K3LiCr2O8 (space group P-3m1, trigonal) by SevenNet-0 (machine-learned potential) (remark: without LO-TO splitting) => top zone-centre optical mode 962 cm⁻¹
CdHgSTe (space group P3m1, trigonal), ε_biax = +2% in the (0001) plane, all other strains zero by Stillinger-Weber (force field) (remark: without LO-TO splitting) => top zone-centre optical mode 313 cm⁻¹
BaCaRu2O6 (space group Imm2) by MACE-MPA-0 (machine-learned potential) (remark: without LO-TO splitting) => top zone-centre optical mode 570 cm⁻¹
Zn2SeTe (space group P3m1, trigonal), under 8 GPa pressure by MACE-MPA-0 (machine-learned potential) (remark: without LO-TO splitting) => top zone-centre optical mode 245 cm⁻¹
ScTaO4 (space group Cmc21) by MACE-MPA-0 (machine-learned potential) (remark: without LO-TO splitting) => top zone-centre optical mode 956 cm⁻¹
cubic CsO4Cl by PW91 (remark: without LO-TO splitting) => top zone-centre optical mode 996 cm⁻¹
Al2PAs (space group P-4m2), +1.8% shear strain between [100] and [001] by PBE (remark: without LO-TO splitting) => top zone-centre optical mode 404 cm⁻¹
CsSnBrI2 perovskite (space group P4/mmm, tetragonal) by PBEsol (remark: without LO-TO splitting) => top zone-centre optical mode 74 cm⁻¹
CuY3S3TeSe (space group P-6, hexagonal) by PBEsol (remark: without LO-TO splitting) => top zone-centre optical mode 364 cm⁻¹
ScTaMnCo (space group P4mm, tetragonal) by PET-OMat-S (machine-learned potential) (remark: without LO-TO splitting) => top zone-centre optical mode 281 cm⁻¹
Y2HfGeO7 (space group Cm, monoclinic), +0.8% [010] uniaxial strain by PBEsol (remark: without LO-TO splitting) => top zone-centre optical mode 889 cm⁻¹
Pd2LiBi (space group Fm-3m, cubic) by PBEsol (remark: without LO-TO splitting) => top zone-centre optical mode 306 cm⁻¹
VSi2 (space group I4/mmm, tetragonal), at the lattice parameters of MoSi2 by PET-OMat-S (machine-learned potential) (remark: without LO-TO splitting) => top zone-centre optical mode 363 cm⁻¹
NbS2, sheet by PBE (remark: without LO-TO splitting) => top zone-centre optical mode 377 cm⁻¹
Pb2GeSiO8 (space group I-4, tetragonal) by SevenNet-l3i5 (machine-learned potential) (remark: without LO-TO splitting) => top zone-centre optical mode 807 cm⁻¹
Fe4Co3 (space group R3, rhombohedral) by MEAM (force field) (remark: without LO-TO splitting) => top zone-centre optical mode 334 cm⁻¹
Ge9Si (space group I-4m2, tetragonal), +0.75% [100]/[001] shear strain by GFN1-xTB (tight binding) (remark: without LO-TO splitting) => top zone-centre optical mode 312 cm⁻¹
Li2PbSn (space group P4/mmm), +3% uniaxial strain along [110] by PBE (remark: without LO-TO splitting) => top zone-centre optical mode 273 cm⁻¹
Ag2PdO2 (space group Immm, orthorhombic) by WC (remark: without LO-TO splitting) => top zone-centre optical mode 474 cm⁻¹
CoNiAl2 (space group Cmmm, orthorhombic) by PET-OMat-S (machine-learned potential) (remark: without LO-TO splitting) => top zone-centre optical mode 371 cm⁻¹
La3YFe4O12 (space group Im-3m) by PET-OMat-S (machine-learned potential) (remark: without LO-TO splitting) => top zone-centre optical mode 709 cm⁻¹
YGa2N3 (space group P-3m1, trigonal) by PET-MAD-S 1.6 (machine-learned potential) (remark: without LO-TO splitting) => top zone-centre optical mode 664 cm⁻¹
δ′-NbN (space group P63/mmc) by r²SCAN (remark: without LO-TO splitting) => top zone-centre optical mode 665 cm⁻¹
Ru3Sn2 (space group R-3m) by PET-OMat-S (machine-learned potential) (remark: without LO-TO splitting) => top zone-centre optical mode 246 cm⁻¹
TiSnSe4, sheet by PBEsol (remark: without LO-TO splitting) => top zone-centre optical mode 270 cm⁻¹
NbMoCN (space group P3m1, trigonal) by PET-MAD-S 1.6 (machine-learned potential) (remark: without LO-TO splitting) => top zone-centre optical mode 628 cm⁻¹
MoSeTe (space group P63mc) by LDA (remark: without LO-TO splitting) => top zone-centre optical mode 325 cm⁻¹
CdNiCl4 (space group C2/m, monoclinic) by LDA (remark: without LO-TO splitting) => top zone-centre optical mode 265 cm⁻¹
TaWAs4 (space group Cmmm, orthorhombic) by PET-OMAD-S (machine-learned potential) (remark: without LO-TO splitting) => top zone-centre optical mode 227 cm⁻¹
rocksalt ErAs by MACE-MPA-0 (machine-learned potential) (remark: without LO-TO splitting) => top zone-centre optical mode 154 cm⁻¹
tetragonal BaTiO3 (space group P4mm) by SevenNet-l3i5+D3(BJ) (machine-learned potential) (remark: without LO-TO splitting) => top zone-centre optical mode 532 cm⁻¹; vs experiment: highest zone-centre phonon = 519 cm⁻¹ (polycrystal, Raman)
L12 Pd3Au (space group Pm-3m, cubic) by PET-OMat-S (machine-learned potential) (remark: without LO-TO splitting) => top zone-centre optical mode 194 cm⁻¹